* GaSc$_3$N$_4$ (Imm2): GAM formation energy -0.88 eV atom⁻¹
* PbGe8C (R3m): r²SCAN formation energy 0.39 eV atom⁻¹
* LaNiRhSn$_2$ (P4/nmm): LDA (remark: doubtful: it includes the strain energy of another functional's geometry) formation energy -0.70 eV atom⁻¹
* Rh$_2$Al$_3$ (I4/mmm): r²SCAN formation energy -0.94 eV atom⁻¹
* B2 RhGa (Pm-3m): rSCAN formation energy -0.76 eV atom⁻¹; vs experiment: formation enthalpy -146.4 kJ/mol, or -0.7587 eV/atom (powder, high-temperature direct synthesis calorimetry)
* V$_2$InC (P6$_3$/mmc): GGA-PBEsol formation energy -0.44 eV atom⁻¹
* Nb$_2$SSe$_3$ (P3m1): rev-vdW-DF2 formation energy -0.95 eV atom⁻¹
* La8P2Te4SeS (C2/m): HSE formation energy -1.99 eV atom⁻¹
* TiNiSi$_3$ (Cmmm): MACE-MPA-0 (machine-learned potential) formation energy -0.43 eV atom⁻¹
* C$_{18}$H$_8$N$_4$Te$_2$ (C2/m): rVV10 formation energy 0.10 eV atom⁻¹
* NdBiSbO$_4$Br (I4/mmm): GGA-PBEsol formation energy -2.06 eV atom⁻¹
* Be$_2$Cd$_3$Se$_4$Te (Imm2): GGA-PBEsol formation energy -0.51 eV atom⁻¹
* cobalt mononitride (Fm$\bar{3}$m): WC (remark: doubtful: it includes the strain energy of another functional's geometry) formation energy 0.36 eV atom⁻¹
* Re$_5$Fe$_3$ (Cmmm): MACE-MPA-0 (machine-learned potential) formation energy 0.06 eV atom⁻¹
* TiV$_2$SnS$_8$ (P2/m): r2SCAN+D3(BJ) formation energy -1.02 eV atom⁻¹
* In$_2$ZrCl$_6$ (P$\bar{3}$m1): r2SCAN+rVV10 formation energy -1.68 eV atom⁻¹